{"compound": "ordered Cd₀.₅Hg₀.₅S₀.₅Te₀.₅", "space_group": "P3m1, trigonal", "method": "Stillinger-Weber (force field)", "remark": "without LO-TO splitting", "highest-frequency Γ mode without LO–TO splitting [1/cm]": 328}
{"compound": "zincblende mercury telluride", "observed": "HgTe (zinc blende, F-43m): highest zone-centre phonon 116 cm⁻¹ (film, 1.5 K, resonant Raman scattering)", "method": "PBE+D3", "remark": "without LO-TO splitting", "highest-frequency Γ mode without LO–TO splitting [1/cm]": 113}
{"compound": "InGa₂As₂Sb", "space_group": "I-4m2, tetragonal", "system": "+2.4% shear strain between [110] and [001]", "method": "GGA-PBEsol", "remark": "without LO-TO splitting", "highest-frequency Γ mode without LO–TO splitting [1/cm]": 238}
{"compound": "ZrMoN₂", "space_group": "P-6m2, hexagonal", "method": "WC", "remark": "without LO-TO splitting", "highest-frequency Γ mode without LO–TO splitting [1/cm]": 618}
{"compound": "Sr₂HfNbO₆", "space_group": "P4/mmm, tetragonal", "method": "MACE-MPA-0 (machine-learned potential)", "remark": "without LO-TO splitting", "highest-frequency Γ mode without LO–TO splitting [1/cm]": 709}
{"compound": "Sr2HfTiO6", "space_group": "Amm2", "method": "GGA-PBE", "remark": "without LO-TO splitting", "highest-frequency Γ mode without LO–TO splitting [1/cm]": 748}
{"compound": "CdBiO₂Cl", "space_group": "Cmcm, orthorhombic", "method": "DFT-LDA", "remark": "without LO-TO splitting", "highest-frequency Γ mode without LO–TO splitting [1/cm]": 577}
{"compound": "B20 CoSi", "space_group": "P213", "system": "+0.8% biaxial strain in the (111) plane", "observed": "unstrained CoSi (P213): highest zone-centre phonon 420 cm⁻¹ (single crystal, infrared reflectivity)", "method": "GFN1-xTB (tight binding)", "remark": "without LO-TO splitting", "highest-frequency Γ mode without LO–TO splitting [1/cm]": 409}
{"compound": "lead(II) fluoride", "space_group": "P4₂/mnm, tetragonal", "system": "at 2.5 GPa", "observed": "PbF2 (Fm-3m) at ambient pressure: highest zone-centre phonon 257 cm⁻¹ (300 K, Raman scattering)", "method": "GGA-PBEsol", "remark": "without LO-TO splitting", "highest-frequency Γ mode without LO–TO splitting [1/cm]": 395}
{"compound": "Cu3Au2Ag3Sn4", "space_group": "P2/m", "method": "SevenNet-0 (machine-learned potential)", "remark": "without LO-TO splitting", "highest-frequency Γ mode without LO–TO splitting [1/cm]": 178}
{"compound": "KLiS2", "space_group": "P3m1", "method": "SevenNet-0+D3(BJ) (machine-learned potential)", "remark": "without LO-TO splitting", "highest-frequency Γ mode without LO–TO splitting [1/cm]": 501}
{"compound": "ZnSc2O4", "space_group": "Fd-3m", "method": "GGA-PBEsol", "remark": "without LO-TO splitting", "highest-frequency Γ mode without LO–TO splitting [1/cm]": 620}
{"compound": "PbFI", "system": "2D sheet, -1.5% biaxial strain in its plane", "method": "vdW-DF-cx", "remark": "without LO-TO splitting", "highest-frequency Γ mode without LO–TO splitting [1/cm]": 341}
{"compound": "PdZrP₂", "space_group": "P4/nmm, tetragonal", "method": "GGA-PBE", "remark": "without LO-TO splitting", "highest-frequency Γ mode without LO–TO splitting [1/cm]": 327}
{"compound": "CaF2", "space_group": "Fm-3m", "system": "+0.5% biaxial strain in the (111) plane", "observed": "unstrained CaF2 (fluorite, Fm-3m): highest zone-centre phonon 320 cm⁻¹ (Raman spectroscopy)", "method": "r²SCAN", "remark": "without LO-TO splitting", "highest-frequency Γ mode without LO–TO splitting [1/cm]": 325}
{"compound": "Sn2GeSiO8", "space_group": "I-4", "method": "GGA-PBEsol", "remark": "without LO-TO splitting", "highest-frequency Γ mode without LO–TO splitting [1/cm]": 847}
{"compound": "Rb₄PtPdC₄", "space_group": "P-3m1, trigonal", "system": "+3% biaxial strain in the (0001) plane", "method": "GGA-PBEsol", "remark": "without LO-TO splitting", "highest-frequency Γ mode without LO–TO splitting [1/cm]": 1819}
{"compound": "InAl₂P₂N", "space_group": "P3m1, trigonal", "method": "GGA-PBEsol", "remark": "without LO-TO splitting", "highest-frequency Γ mode without LO–TO splitting [1/cm]": 526}
{"compound": "IrAgCu₄", "space_group": "Pm, monoclinic", "method": "SevenNet-l3i5 (machine-learned potential)", "remark": "without LO-TO splitting", "highest-frequency Γ mode without LO–TO splitting [1/cm]": 236}
{"compound": "MnZn", "space_group": "Pm-3m", "method": "GGA-PBE", "remark": "not the ground state; without LO-TO splitting", "highest-frequency Γ mode without LO–TO splitting [1/cm]": 232}
{"compound": "K8Te3Se", "space_group": "Pm-3m", "method": "MACE-MPA-0+D3(BJ) (machine-learned potential)", "remark": "without LO-TO splitting", "highest-frequency Γ mode without LO–TO splitting [1/cm]": 137}
{"compound": "ordered Sc₀.₅In₀.₂₅Al₀.₂₅N", "space_group": "Cm, monoclinic", "system": "at 10 GPa", "method": "GGA-PBE", "remark": "without LO-TO splitting", "highest-frequency Γ mode without LO–TO splitting [1/cm]": 667}
{"compound": "Sr2RuTaO6", "space_group": "P4/mmm", "method": "MACE-MPA-0 (machine-learned potential)", "remark": "without LO-TO splitting", "highest-frequency Γ mode without LO–TO splitting [1/cm]": 657}
{"compound": "tungsten(VI) oxide", "space_group": "Pm-3m, cubic", "system": "-1% uniaxial strain along [001]", "method": "GGA-PBE", "remark": "without LO-TO splitting", "highest-frequency Γ mode without LO–TO splitting [1/cm]": 581}
{"compound": "wurtzite boron phosphide", "system": "at 10 GPa", "observed": "BP (zinc blende, F-43m) at ambient pressure: highest zone-centre phonon 794 cm⁻¹ (300 K, Raman scattering)", "method": "r²SCAN", "remark": "without LO-TO splitting", "highest-frequency Γ mode without LO–TO splitting [1/cm]": 859}
{"compound": "TeCrO₆", "space_group": "Pm, monoclinic", "method": "PET-OMAD-S+D3(BJ) (machine-learned potential)", "remark": "without LO-TO splitting", "highest-frequency Γ mode without LO–TO splitting [1/cm]": 1053}
{"compound": "Ca2AuAs", "space_group": "Fm-3m", "system": "+3% biaxial strain in the (110) plane", "method": "GGA-PBE", "remark": "without LO-TO splitting", "highest-frequency Γ mode without LO–TO splitting [1/cm]": 190}
{"compound": "YScCoNi", "space_group": "Pmc2₁, orthorhombic", "method": "SevenNet-0 (machine-learned potential)", "remark": "doubtful: it relaxed to a cell whose proportions differ from the given one's by over 8%; without LO-TO splitting", "highest-frequency Γ mode without LO–TO splitting [1/cm]": 222}
{"compound": "anti-K2NiF4-type Ca₄P₂O", "method": "PET-OMAD-S (machine-learned potential)", "remark": "without LO-TO splitting", "highest-frequency Γ mode without LO–TO splitting [1/cm]": 461}
{"compound": "TlBiSe2", "space_group": "R-3m", "method": "SevenNet-l3i5 (machine-learned potential)", "remark": "without LO-TO splitting", "highest-frequency Γ mode without LO–TO splitting [1/cm]": 138}
{"compound": "Pb₂HfSnO₆", "space_group": "P4/mmm, tetragonal", "method": "MACE-MPA-0 (machine-learned potential)", "remark": "without LO-TO splitting", "highest-frequency Γ mode without LO–TO splitting [1/cm]": 753}
{"compound": "sinoite (disilicon dinitride oxide)", "system": "+2% uniaxial strain along [010]", "method": "GGA-PBE", "remark": "without LO-TO splitting", "highest-frequency Γ mode without LO–TO splitting [1/cm]": 1045}